Calculated properties

| Crystal | Symmetry | System | Functional | Average volume per atom [Å^3/atom] | experiment |
|---|---|---|---|---|---|
| chalcopyrite MgSiAs2 | I-42d | -1.5% biaxial strain in the (001) plane | r²SCAN | 23.2 | - |
| YLi2O6I | R-3, no. 148 | at 8 GPa | r²SCAN | 10.9 | - |
| Mo | Im-3m | +0.8% biaxial strain in the (110) plane | vdW-DF-cx | 15.6 | unstrained Mo (Im-3m): volume = 15.58 Å³/atom (diffraction) |
| Cd2Si2PSb3 | C2, no. 5 | - | HSE06 | 27.7 | - |
| ε-InAu3 | - | - | r²SCAN+D3(BJ)-ATM | 18.2 | volume = 17.98 Å³/atom (diffraction) |
| InBNAs | R3m, no. 160 | - | WC | 15.1 | - |
| Lu2ZnIn | I4/mmm | - | PBEsol | 22.2 | - |
| tantalum nickel silicide (TaNiSi) | F-43m, no. 216 | -2% biaxial strain in the (001) plane | TM | 14.4 | - |
| La2Zn2Al4SiGe | Amm2 | - | HISS | 19.6 | - |
| LaSc5O9 | Cm | - | PBEsol | 11.8 | - |
| barium aluminum bismuth oxide (Ba2AlBiO6) | Fm-3m, no. 225 | - | r²SCAN | 13.4 | - |
| Sc6TeSe12 | R-3 | - | SOGGA | 23.4 | - |
| L12 PtFe3 | Pm-3m, no. 221 | - | r²SCAN | 13.1 | volume = 14.49 Å³/atom (diffraction) |
| PtKO6I | P312, no. 149 | -0.75% biaxial strain in the (11-20) plane | MACE-MPA-0+D3(BJ) (machine-learned potential) | 15.5 | - |
| calcium gold arsenide (CaAuAs) | P-6m2, no. 187 | +3% uniaxial strain along [1-100] | r²SCAN+D3(BJ)-ATM+SOC | 22.5 | - |
| Ru4RhAl5 intermetallic | P4/m, no. 83 | - | PET-OMAD-S (machine-learned potential) | 13.1 | - |
| PbO | Pnma | at 3 GPa | rVV10 | 18.0 | PbO (P4/nmm) at ambient pressure: volume = 19.63 Å³/atom (78 K, diffraction) |
| Hf2SeS | Imma, no. 74 | - | AM05 | 18.2 | - |
| TaRh2 | Cmmm | -0.8% biaxial strain in the (001) plane | PBEsol | 14.6 | - |
| ZnPd3Cu4 intermetallic | Im-3m, no. 229 | - | PET-OMat-S (machine-learned potential) | 13.5 | - |
| Ni2Mn2Ba2SbAs3 | C2, no. 5 | - | PBEsol | 20.9 | - |
| LaCu intermetallic | P63/mmc, no. 194 | - | r²SCAN | 25.3 | - |
| MgNi4Sb | F-43m | - | LDA | 12.7 | - |
| bismuth disulfide | C2/c, no. 15 | - | vdW-DF3-opt1 | 24.7 | - |
| GaAsO3 | R3m | - | PBEsol | 12.4 | - |
| iron ruthenium silicide (FeRuSi8) | Cmmm, no. 65 | - | PBEsol | 14.7 | - |
| rubidium chromium fluoride (RbCrF6) | R-3, no. 148 | -3.6% biaxial strain in the (0001) plane | MACE-MPA-0 (machine-learned potential) | 18.2 | - |
| zirconium cobalt silicide (Zr2CoSi2) | C2/m, no. 12 | +1.6% uniaxial strain along [010] | PET-MAD-S 1.6 (machine-learned potential) | 16.0 | - |
| Ge2C | I-4m2 | - | PBEsol | 15.0 | - |
| Ge2Sn4Se5Te | P3m1 | - | TPSS | 26.8 | - |
| Si5C4Ge | I-4, no. 82 | - | LDA | 11.7 | - |
| 1T-vanadium diselenide | - | - | rVV10 | 20.8 | - |